First-principles data

Crystal  Space group  Case  Method  Remark  Result  measured
hexagonal Pd3Ir  P-6m2, hexagonal  P = 2 GPa  LDA  -  volume change -0.740 %  -
tetragonal AlScLa2O6  P4/mmm, tetragonal  P = 8 GPa  PBE  -  calculated electronic band gap 2.94 eV  -
SnGeS4  -  sheet, +1% uniaxial strain in its plane, at right angles to a shortest lattice vector  WC  -  CBM depth below vacuum 5.94 eV  -
monoclinic ordered Hf0.25Zr0.75Si0.5Ge0.5  Pm, monoclinic  -  PET-MAD-S 1.6 (machine-learned potential)  -  K_0 125 GPa  -
trigonal Bi2Mg2Ca  P-3m1, trigonal  uniaxially strained by +0.5% along [1-100]  PBEsol  without LO-TO splitting  top zone-centre optical mode 233 cm^-1  -
baddeleyite TiO2  -  P = 7.5 GPa  PBEsol  -  a 4.712 Å; length of lattice vector b 4.845 Å; lattice constant c 4.915 Å; ρ_calc 4.796 g/cm^3; average distance from each atom to its closest neighbor 1.910 Å; mean distance between the titanium site and the 7 closest atoms 1.997 Å  TiO2 (akaogiite, P21/c) at ambient pressure: density 4.72 g/cm³
WMoS4  -  sheet, -1% uniaxial strain along a shortest lattice vector  GFN1-xTB (tight binding)  -  calculated electronic band gap 1.78 eV  -
orthorhombic CuAgMg  Imma, orthorhombic  -  LDA  -  ρ_calc 6.905 g/cm^3; average distance from each atom to its closest neighbor 2.631 Å; a 4.890 Å; length of lattice vector b 5.397 Å; lattice constant c 7.134 Å; mean distance between the silver site and the 12 closest atoms 2.778 Å  -
wurtzite InAs  P6_3mc, hexagonal  -  GFN1-xTB (tight binding)  -  volume 28.1 Å3/atom  InAs (F-43m): volume 27.79 Å³/atom (diffraction)
trigonal Zn3SSeTe  P3m1, trigonal  -0.5% (0001) biaxial strain  PBEsol  -  volume 23.0 Å3/atom  -
TiNbN2  C2/m  -0.75% uniaxial strain along [010]  AM05  -  electronic density of states near the Fermi level (within about 0.2 eV) 0.414 states/eV per atom; E_strain 0.711 meV atom⁻¹; uniaxial tensile stress (negative in compression) -2.859 GPa  -
rhombohedral FeIrMg3O6  R-3c, rhombohedral  -  PBE+U  -  a 8.567 Å; lattice constant c 11.13 Å  -
Zn3PBi  Pmm2  +2.4% biaxial strain in the (001) plane, other dimensions held  PBE  doubtful  E_strain 7.686 meV atom⁻¹  -
monoclinic SnHfZrPb3O9  Pm, monoclinic  +1% axial strain along [100] at fixed cross-section  PBEsol  doubtful  electron band mass 0.38 m_0  -
rhombohedral BiTlTe2  R-3m, rhombohedral  -  r2SCAN  -  volume 35.7 Å3/atom  -
tetragonal Zr3Hf2CN4  I4mm, tetragonal  -  PBE  -  ΔH_f -1.62 eV atom⁻¹  -
orthorhombic ordered W0.25Mo0.75Te2  Imm2, orthorhombic  +2% (010) biaxial strain  PBE  -  harmonic average of the effective mass of holes over crystal directions 1.207 m_0  -
OsRuAs4  P2/m  +1.5% uniaxial strain along [001]  PET-MAD-S 1.6 (machine-learned potential)  -  E_strain 4.045 meV atom⁻¹; uniaxial tensile stress (negative in compression) 4.986 GPa  -
SnHgSeTe  Pmm2  -3% uniaxial strain along [001], other dimensions held  r2SCAN  -  average distance from each atom to its closest neighbor 2.848 Å; shortest Sn nearest-neighbour distance 2.886 Å; distance from tin to the furthest atom in its first coordination sphere 3.259 Å  -
tetragonal RuTaCN  P4/mmm, tetragonal  -  r2SCAN+rVV10  -  electronic density of states near the Fermi level (within about 0.2 eV) 0.657 states/eV per atom; average v_F 3.891 10⁵ m/s  -
monoclinic ordered Hf0.25Zr0.75Se2  C2/m, monoclinic  +2.4% axial strain along [100] at fixed cross-section  r2SCAN  -  E_strain 3.033 meV atom⁻¹; uniaxial tensile stress (negative in compression) 1.563 GPa  -
hexagonal ZrSi  P6_3/mmc, hexagonal  -  PBEsol  -  ΔH_f -0.24 eV atom⁻¹  ZrSi (phase not stated): formation enthalpy -154.9 kJ/mol, or -0.8027 eV/atom
tetragonal TaAlCa2O6  I4/m, tetragonal  -  LDA  -  ΔH_f -3.51 eV atom⁻¹  -
trigonal Mo3Zr2NbN6  P3m1, trigonal  -  PBE  doubtful  magnetic moment 0.05 μB/atom  -
monoclinic ordered Sn0.25Si0.75O2  C2/m, monoclinic  -3% (010) biaxial strain  rigid-ion Morse (force field)  -  E_strain 26.32 meV atom⁻¹; average in-plane stress (tensile positive) -16.03 GPa  -
BNbO4  Cmmm  -  rev-vdW-DF2  -  calculated electronic band gap 0.89 eV  -
hexagonal RhLi  P-6m2, hexagonal  ε_biax = -3% in the (0001) plane, all other strains zero  PBEsol+SOC  -  electronic density of states near the Fermi level (within about 0.2 eV) 0.676 states/eV per atom; average v_F 4.622 10⁵ m/s  -
rhombohedral Bi3AsS3  R3m, rhombohedral  -  HSE06@PBE  -  calculated electronic band gap 1.62 eV  -
tetragonal Ag2NaPS4  I-42m, tetragonal  -  SevenNet-l3i5 (machine-learned potential)  without LO-TO splitting  top zone-centre optical mode 494 cm^-1  -
Sr3SbCl3  Pm-3m  -  HSE03  -  calculated direct band gap 2.152 eV  -
monoclinic Bi3Li2NaS6  C2/m, monoclinic  +1.5% (010) biaxial strain  PBE  -  electron band mass 0.26 m_0  -
tetragonal Hf3GeO8  P4/mmm, tetragonal  -  PBE  -  ρ_calc 9.612 g/cm^3; average distance from each atom to its closest neighbor 2.171 Å; a 3.557 Å; lattice constant c 10.05 Å; mean distance between the germanium site and the 8 closest atoms 2.151 Å  -